Sn2SiGe3 in P3m1, V_Sn⁰ center (site 2 of 2), 24-atom supercell, referenced to the pure elements by GGA-PBEsol => defect formation enthalpy ΔHf 2.17 eV
InGaAl2SiO8 in Cm by SevenNet-0 (machine-learned potential) => S-wave velocity of the polycrystalline material 3.850 km s⁻¹, θD from elastic constants 580.1 K
chalcopyrite lithium indium telluride(110) surface, 11.5 Å thick layer by HSE06@PBE => theoretical Eg (direct) 2.356 eV; vs experiment: bulk LiInTe2 (tetragonal, I-42d): band gap = 1.5 eV (direct)
HfPtGe2 (hafnium platinum germanide) in Pmn21, (100) face, 7.7 Å thick layer by rev-vdW-DF2 => DOS near EF (about ±0.2 eV) 0.647 states/eV per atom
β-germanium nitride(0001) surface, 4.7 Å thick layer by GGA-PBEsol => electron affinity χ 5.84 eV
NaHg in Cmcm, (001) surface, 5.4 Å film by r²SCAN => electron work function 2.78 eV
molybdenum diboride, (11-20) surface slab, thickness ~11 Å, W replacing the outermost Mo atoms by rev-vdW-DF2 => electron work function 5.47 eV
potassium lutetium tetrafluoride(11-20) surface in R-3m, 5.9 Å thick layer by HSE => VBM depth below vacuum 9.95 eV
CoF2 in P42/mnm, under -1.6% of biaxial strain in the (001) plane by r²SCAN => maximum atom-resolved spin moment 2.590 μ_B; vs experiment: unstrained CoF2 (P42/mnm): ordered moment = 2.57 μB (for Co, at a low temperature)
intermetallic BaSn(001) surface in Cmcm, 18.9 Å thick layer by GGA-PBE => electron work function 2.88 eV
TiGeSi in F222 by r²SCAN => volume per atom 14.9 A^3/atom
TiTa2Nb2N5 (titanium tantalum niobium nitride) in C2/m by MACE-MPA-0 (machine-learned potential) => Hill shear modulus 75.44 GPa, Young's modulus (Voigt–Reuss–Hill average) 207.6 GPa
WMoO6 (tungsten molybdenum oxide) in Amm2, freestanding sheet, N = 2 layers by DFT-LDA (remark: doubtful) => electron work function 8.96 eV
SiCO4 in P21, Ga_C center, 1 of 4 replaced by GGA-PBEsol => cell length a 4.631 Å, unit-cell edge length b 4.670 Å, c-axis lattice parameter 6.371 Å, ⟨d⟩ from the doped site to its 4 NNs 1.828 Å, change in average atomic volume 16.07 %
TiSiC2 in P3m1, P_C center (site 2 of 6), 1 of 18 replaced by WC => cell spin magnetic moment 0.998 μ_B, maximum atom-resolved spin moment 0.113 μ_B
cesium strontium bromide in Cm by rev-vdW-DF2 (remark: doubtful) => formation energy -2.27 eV/atom